Task: estimate the DFT-HSE06 result for a (0001) slab of rhombohedral V₂Mo₂Al₃ [R-3m] (12.3 Å film).
Answer: theoretical band gap 0.0 eV

Q: What does TPSSh give for monoclinic Al₅GaS₆ [Cm]?
A: The theoretical band gap is 2.3 eV.

Q: What does WC give for rhombohedral Zn₃Al₅ [R-3m]?
A: The theoretical band gap is 0.0 eV.

Q: What does DFT-HSE06 give for a (010) film of BaMgF4 (about 7 Å thick, with H for the outermost F)?
A: The theoretical band gap is 4.5 eV.

Q: What does DFT-HSE06 give for a (0001) slab of hcp Ba (14.2 Å film)?
A: The theoretical band gap is 0.0 eV.
When bulk Ba (Im-3m) is measured, the band gap is 0 eV (a metal, no gap).

Q: What does r2SCAN+SOC give for monoclinic La₈Bi₂As₃PTe₂ [C2/m]?
A: The theoretical band gap is 0.0 eV.

Task: estimate the DFT (LDA) result for monoclinic Cs₂KRbTe₂Se₄ [Cm].
Answer: theoretical band gap 0.8 eV

Task: estimate the DFT-HSE06 result for the (111) surface of Ag3ZnIn8 [Pm-3m] (11.3 Å film).
Answer: theoretical band gap 0.0 eV

Q: What does rMS-RPBEl give for the (110) surface of LiZrRhPb [F-43m] (6.9 Å film)?
A: The theoretical band gap is 0.0 eV.

Task: estimate the DFT-HSE06 result for monoclinic MgBe₃Ge₄P₈ [C2].
Answer: theoretical band gap 1.8 eV

Task: estimate the DFT-r2SCAN result for hexagonal ScNi₃Ga₂ [P6₃/mmc].
Answer: theoretical band gap 0.0 eV

Q: What does DFT-PBEsol give for a (10-10) slab of hexagonal TiCu₂ [P6/mmm] (14.5 Å film)?
A: The theoretical band gap is 0.0 eV.

Task: estimate the r2SCAN+D4 result for monoclinic Ga₂Te₃Se₂ [C2/m].
Answer: theoretical band gap 0.8 eV

Task: estimate the r2SCAN+rVV10 result for trigonal Cs₂PdNiH₆ [P-3m1].
Answer: theoretical band gap 0.4 eV

Task: estimate the DFT-HSE06 result for orthorhombic Zr₂NbCo₄Ge₄ [Imm2].
Answer: theoretical band gap 0.0 eV

Task: estimate the DFT-PBEsol result for the (100) surface of V5Al [Cmmm] (6.4 Å film).
Answer: theoretical band gap 0.0 eV